First-principles data

Formula & Space group & Case & Functional & Remark & Result & observed \\
\hline
In₄Se₃S & Pm, #6 & two-dimensional (2D) nanosheet, 1 layer & LDA & doubtful & ionization potential 6.2 eV & - \\
trirutile nickel tantalate & - & - & GGA-PBEsol & - & largest spin moment on one atom 1.538 μB & ordered moment 1.6 μB (for Ni, 1.5 K, neutron powder diffraction) \\
NbTiHf₂Si₈ & Pm, #6 & neutral v_Si center (site 4 of 8), 24-atom cell, from the pure elements & r2SCAN+SOC & doubtful: it includes the strain energy of another functional's geometry & formation energy 1.1 eV & - \\
Ti₂TeSe₆ & C2/m, #12 & - & HSE12 & - & calculated smallest direct gap 0.893 eV & - \\
Cd8O2Se5S & P1 & - & HSE & - & energy of mixing from Cd4OS3 and Cd4OSe3 in the Pmn21 structure 0.351 meV/atom & - \\
PdMnTe₄ & - & (010)-oriented slab, about 8 Å thick ({11-20} on the underlying hexagonal axes), with Fe for the outermost Mn & HSE12s & - & magnetic moment 0.5 μB/atom & - \\
TiSnAuAgTe₄ & C2, #5 & - & optB88-vdW & doubtful: it includes the strain energy of another functional's geometry & energy of mixing from Ag2SnTiTe4 and Au2SnTiTe4 in the Fmm2 structure 0.709 meV/atom & - \\
AuCuIn & I4mm & Zn substituting for Cu, 1 in 9 & MACE-MPA-0 (machine-learned potential) & - & substitution energy -0.1 eV & - \\